{"formula": "BaAgAs", "sg": "P6₃/mmc", "case": "-0.75% [0001] uniaxial strain", "measured": "unstrained BaAgAs (P63/mmc): volume 27.32 Å³/atom (diffraction)", "xc": "TPSS", "atomic volume [Å^3/atom]": 27.6}
{"formula": "Ta₃NbO₁₀", "sg": "Pmm2", "xc": "SevenNet-0 (machine-learned potential)", "atomic volume [Å^3/atom]": 12.8}
{"formula": "Ni4TiSi3", "sg": "R3", "xc": "MACE-MPA-0 (machine-learned potential)", "heat of formation [eV per atom]": -0.49}
{"formula": "GaAlSb₂", "sg": "R3m", "xc": "GW (G₀W₀@PBE)", "theoretical lowest direct bandgap [eV]": 0.889}
{"formula": "Bi₅SbSeTe₈", "case": "ultrathin sheet, uniaxial strain of +0.75% parallel to the shortest primitive vector", "xc": "DFT (LDA)", "ionization potential [eV]": 5.47}
{"formula": "cubic CaTiO3", "sg": "Pm-3m", "case": "started as Cmmm", "measured": "CaTiO3 (Pnma): band gap 3.6 eV (approximate)", "xc": "DFT-PBE", "theoretical E_gap [eV]": 1.89}
{"formula": "InAl₂As₂Sb", "sg": "P3m1", "xc": "PET-OMat-S (machine-learned potential)", "lowest zone-center optical phonon frequency (negative if imaginary) [cm⁻¹]": 41.55}
{"formula": "VHfTaS₆", "sg": "P3m1", "case": "-2% [11̄00] uniaxial strain", "xc": "PBE+D3(BJ)", "atomic volume [Å^3/atom]": 18.5}
{"formula": "NaLiCu₂Se₂", "sg": "P4mm", "case": "+1.5% [001] uniaxial strain", "xc": "DFT-PBEsol", "energy difference ΔE with respect to the unstrained lattice [meV per atom]": 0.222, "uniaxial normal stress (compression negative) [GPa]": 0.346}
{"formula": "tetragonal Ba-122", "sg": "I4/mmm", "case": "(001) biaxial strain, ε = -0.5%", "measured": "unstrained BaFe2As2 (I4/mmm): a = 3.963 Å", "xc": "DFT-PBE", "remark": "doubtful", "length of lattice vector a [Å]": 3.943, "c-axis length [Å]": 12.67, "crystallographic density Dx [g/cm3]": 6.724, "mean distance to the closest neighbouring atom [Å]": 2.535, "min. Fe–1NN distance [Å]": 2.318, "longest center-to-vertex distance in the Fe coordination polyhedron [Å]": 2.318}
{"formula": "InGa₂AlO₆", "sg": "Cm", "case": "(100) biaxial strain, ε = +0.5%", "xc": "DFT-PBEsol", "theoretical E_gap [eV]": 1.88}
{"formula": "Ca₂SnZrO₆", "sg": "Fm3̄m", "case": "at 20 gigapascals", "xc": "DFT-PBEsol", "lowest zone-center optical phonon frequency (negative if imaginary) [cm⁻¹]": -280.9}
{"formula": "MnPd2", "sg": "Pnma", "case": "-2% biaxial strain in the (001) plane", "xc": "DFT-PBEsol", "longest center-to-vertex distance in the Mn coordination polyhedron [Å]": 2.783, "relative change in the (001) interplanar spacing [%]": 1.724}
{"formula": "Ba2Au3Sb3O8", "sg": "R32", "case": "at 2.5 GPa", "xc": "DFT-PBE", "electronic DOS in a window of about ±0.4 eV centered on the Fermi energy [states/eV per atom]": 0.371}
{"formula": "Hf2ZrMoN4", "sg": "P4mm", "xc": "PET-OMat-S (machine-learned potential)", "remark": "without LO-TO splitting", "top zone-centre optical mode [cm⁻¹]": 625}
{"formula": "SnCu", "sg": "P4/mmm", "case": "lattice fixed to that of AlCu", "xc": "PET-OMAD-S (machine-learned potential)", "elastic tensor component C11 [GPa]": 407.9, "elastic tensor component C12 [GPa]": 276.0, "elastic tensor component C13 [GPa]": 329.7, "elastic tensor component C33 [GPa]": 407.2, "elastic tensor component C44 [GPa]": 60.15}